Computed values

According to r²SCAN, tetragonal Ca8Sn (I4/mmm) has a mean atomic volume of 37 A^3/atom.
At the HSE06 level, monoclinic Cd4Si2O7F2 (P2_1/c) shows a mean atomic volume of 13 A^3/atom.
According to r²SCAN, tetragonal TlBO2 (P4_1) has a mean atomic volume of 16 A^3/atom. Experiment gives TlBO2 (P41) a volume of 15.91 Å³/atom (diffraction).
At the r²SCAN level, hexagonal Y3Zr2Sn3 (P6_3/mcm) shows a mean atomic volume of 26 A^3/atom.
According to r2SCAN+rVV10, monoclinic HgSCl (C2/m) has a mean atomic volume of 23 A^3/atom.
According to r²SCAN, Sc2Sb (P4/nmm) has a mean atomic volume of 23 A^3/atom. Measurements on it find a volume of 23.09 Å³/atom (293 K, diffraction).
According to r²SCAN, 2H-TaSe2 (P63/mmc) has a mean atomic volume of 23 A^3/atom. In experiments on it, the volume is 21.58 Å³/atom (diffraction).
At the r2SCAN+U level, monoclinic PtTi5O12 (P2/c) shows a mean atomic volume of 10 A^3/atom.
At the r²SCAN level, triclinic RbKNaTlF6 (P-1) shows a mean atomic volume of 18 A^3/atom.
At the r2SCAN+rVV10 level, BaPtTe2 (Cmcm) shows a mean atomic volume of 33 A^3/atom.
According to r²SCAN, NaMgPO4 (Pnma) has a mean atomic volume of 11 A^3/atom. Experiment gives NaMgPO4 (P212121) a volume of 10.93 Å³/atom (diffraction).
According to r2SCAN+rVV10, rhombohedral TlPa3O8 (R-3m) has a mean atomic volume of 15 A^3/atom.
At the r²SCAN level, orthorhombic MnAs2 (Pnnm) shows a mean atomic volume of 19 A^3/atom.
According to r²SCAN, hexagonal Hf2Os3Si (P6_3/mmc) has a mean atomic volume of 16 A^3/atom.
According to rev-vdW-DF2, monoclinic PdPt2RhSe4I2F2 (Pm) has a mean atomic volume of 22 A^3/atom.
At the r²SCAN level, cubic Ac3AlN (Pm-3m) shows a mean atomic volume of 30 A^3/atom.